First-principles data

1. K$_2$NaGaP$_2$ in Ibam, No. 72, at a temperature of 300 K: r2SCAN+rVV10 frequency below which heat is carried (50%) 50 cm-1, frequency below which heat is carried (90%) 133 cm-1
2. CaAu$_2$F$_8$ in I422, No. 97: r²SCAN energy above hull 15 meV/atom, cohesive energy 3.51 eV/atom, density 5.87 g/cm³, formation energy with spin-orbit coupling -2.080 eV/atom
3. Ba$_2$TiO$_4$ in I4/mmm, No. 139, conduction electrons: r2SCAN with spin–orbit coupling highest power factor over relaxation time (300 K) 8.7 ×10¹⁰ W/(m K² s), highest power factor over relaxation time (600 K) 17 ×10¹⁰ W/(m K² s), highest power factor over relaxation time (900 K) 24 ×10¹⁰ W/(m K² s)
4. ordered Ba$_{0.5}$Ca$_{0.5}$F in R$\bar{3}$m, No. 166, at a temperature of 300 K: r²SCAN frequency below which heat is carried (50%) 39 cm-1, frequency below which heat is carried (90%) 91 cm-1
5. Ti3Nb2C4 in C2/m: r²SCAN rms displacement at 298 K (C, a) 0.060 Å, rms displacement at 298 K (C, b) 0.058 Å, rms displacement at 298 K (C, c) 0.060 Å
6. NaLiSi$_2$O$_5$·2H$_2$O in C2/c, No. 15: r²SCAN mean phonon frequency (Na) 176 cm-1, mean phonon frequency (Li) 418 cm-1, mean phonon frequency (H) 1707 cm-1, mean phonon frequency (Si) 598 cm-1, mean phonon frequency (O) 467 cm-1
7. WAl5 in P6322: r²SCAN states at Fermi level with spin-orbit coupling 0.15 per eV per atom, cohesive energy with spin-orbit coupling 4.43 eV/atom
8. BiF$_3$ in Pnma, No. 62, positive charge carriers (holes): r2SCAN with spin–orbit coupling Seebeck coefficient at 600 K (doping 1e+18 per cm³) 805 μV/K, Seebeck coefficient at 600 K (doping 1e+19 per cm³) 606 μV/K, Seebeck coefficient at 600 K (doping 1e+20 per cm³) 408 μV/K, Seebeck coefficient at 600 K (doping 1e+21 per cm³) 210 μV/K
9. Si$_2$(CN$_2$)N$_2$ in Aea2, No. 41: r²SCAN largest Pockels coefficient 0.50 pm/V, largest n3r 2.79 pm/V, largest n3r over the permittivity along the field 0.49 pm/V
10. Ag$_6$TaVSe$_8$ in P$\bar{4}$m2, No. 115: r2SCAN+rVV10 (remark: without LO-TO splitting) top optical phonon 312 cm-1
11. ordered Mg$_{0.25}$Cd$_{0.75}$Te in I$\bar{4}$2m, No. 121, positive charge carriers (holes): HSE06 with spin–orbit coupling highest power factor over relaxation time (300 K) 6.3 ×10¹⁰ W/(m K² s), highest power factor over relaxation time (600 K) 18 ×10¹⁰ W/(m K² s), highest power factor over relaxation time (900 K) 34 ×10¹⁰ W/(m K² s)
12. Co$_7$NiSi$_{16}$ in Fm$\bar{3}$m, No. 225, at a temperature of 300 K: r²SCAN cubic forces at classical thermal displacements percent of harmonic 16, four phonon percent of heat carrying phonons scattering 4
13. Ca$_4$LuO(BO$_3$)$_3$ in Cm, No. 8: r²SCAN rms displacement at 298 K (B, a) 0.079 Å, rms displacement at 298 K (B, b) 0.082 Å, rms displacement at 298 K (B, c) 0.082 Å, rms displacement at 298 K (O, a) 0.099 Å, rms displacement at 298 K (O, b) 0.109 Å, rms displacement at 298 K (O, c) 0.103 Å
14. ordered Ca$_2$Ge$_{0.5}$Si$_{0.5}$ in R$\bar{3}$m, No. 166, positive charge carriers (holes): r2SCAN with spin–orbit coupling (remark: The undoped crystal's own electrons and holes change the coefficient by 10 μV/K or more up to 10¹⁹ per cm³ at 600 K and up to 10²⁰ at 900 K, and the second set's often at heavier doping and lower temperature too. Those values, of which some even have their sign reversed, hang on the gap, and on giving electrons and holes the same relaxation time. r2SCAN usually makes a gap too narrow. HSE06 gives these bands a gap of 0.99 eV) Seebeck coefficient at 300 K (doping 1e+18 per cm³) 812 μV/K, Seebeck coefficient at 300 K (doping 1e+19 per cm³) 613 μV/K, Seebeck coefficient at 300 K (doping 1e+20 per cm³) 415 μV/K, Seebeck coefficient at 300 K (doping 1e+21 per cm³) 222 μV/K
15. VGaAl$_2$ in I4/mmm, No. 139: r²SCAN plasma energy 1.6 eV, root mean square Fermi speed 0.35 ×10⁶ m/s, states of both spins at Fermi level 0.11 per eV per atom, electron phonon coupling lambda 0.04, transport electron phonon coupling 0.04, phonon energy below which half of the transport coupling lies 34 meV
16. Ca2SnO4 in Cmce: HSE electronic permittivity 3.44, refractive index 1.86, birefringence 0.034, reflectance below the gap 0.090, electronic polarisability 10.2 Å³ per formula unit
17. Cr$_2$Te$_4$O$_{11}$ in P2$_1$/c, No. 14: HSE electronic permittivity 4.10, refractive index 2.03, birefringence 0.088, reflectance below the gap 0.115, electronic polarisability 31.3 Å³ per formula unit
18. CaV$_2$O$_6$ in C2/c, No. 15, at a temperature of 300 K: r²SCAN frequency below which heat is carried (50%) 102 cm-1, frequency below which heat is carried (90%) 718 cm-1
19. TeSO$_4$ in Cc, No. 9: r²SCAN isochoric specific heat at 298 K 0.489 J/(g K)
20. cubic double perovskite BaBiO$_3$, positive charge carriers (holes): r2SCAN with spin–orbit coupling (remark: The undoped crystal's own electrons and holes change the coefficient by 10 μV/K or more up to 10²⁰ per cm³ at 300 K, up to 10²¹ at 600 K and up to 10²¹ at 900 K, and the second set's often at heavier doping and lower temperature too. Those values, of which some even have their sign reversed, hang on the overlap, and on giving electrons and holes the same relaxation time. r2SCAN can close a real gap. HSE06 gives these bands a gap of 0.26 eV) highest power factor over relaxation time (with a coefficient of at least 100 microvolt per K, 600 K) 42 ×10¹⁰ W/(m K² s)
21. Dy$_3$Ag$_4$Sn$_4$ in Immm, No. 71: r²SCAN highest mode slope 4.4 cm-1/GPa, highest mode Gruneisen parameter 1.98, least Gruneisen parameter of modes from 50 cm-1 1.66, bulk modulus 83 GPa
22. BaGeF6 in R-3m: r²SCAN volume 13.8 Å³/atom; vs measured: volume 13.63 Å³/atom (diffraction)
23. Sr$_6$TeSe$_3$S$_2$ in C2/m, No. 12, positive charge carriers (holes): r2SCAN with spin–orbit coupling Seebeck coefficient at 900 K (doping 1e+18 per cm³) 616 μV/K, Seebeck coefficient at 900 K (doping 1e+19 per cm³) 418 μV/K, Seebeck coefficient at 900 K (doping 1e+20 per cm³) 229 μV/K, Seebeck coefficient at 900 K (doping 1e+21 per cm³) 80 μV/K
24. Y$_3$As$_2$S in Immm, No. 71: r²SCAN plasma energy 4.3 eV, root mean square Fermi speed 0.83 ×10⁶ m/s, states of both spins at Fermi level 0.24 per eV per atom, electron phonon coupling lambda 0.23, transport electron phonon coupling 0.28, phonon energy below which half of the transport coupling lies 20 meV